First-principles data

cubic Hf3N4 [I-43d] was studied in AM05, where its computed largest eigenvalue gap in the neighborhood of the Fermi level equals 1.012 eV and its computed energy gap between occupied and unoccupied states equals 1.012 eV. Experiment gives Hf3N4 (I-43d) a band gap of 2.05 eV (soft X-ray absorption and emission spectroscopy).
Within DFT-HSE06, a neutral Cu-on-Mg antisite in MgCuP [F-43m] (24-atom cell) is found to have a computed largest eigenvalue gap in the neighborhood of the Fermi level of 1.343 eV and a computed energy gap between occupied and unoccupied states of 0.000 eV.
Within DFT-HSE06, an Au-for-Pb substitution (site 1 of 6) in Pb6SSe3Te2 [Pmm2] (1 in 24) is found to have a computed largest eigenvalue gap in the neighborhood of the Fermi level of 0.640 eV and a computed energy gap between occupied and unoccupied states of 0.000 eV.
Within DFT-r2SCAN, BaSrSn2Se4 [P2/m] is found to have a computed largest eigenvalue gap in the neighborhood of the Fermi level of 1.270 eV and a computed energy gap between occupied and unoccupied states of 1.270 eV.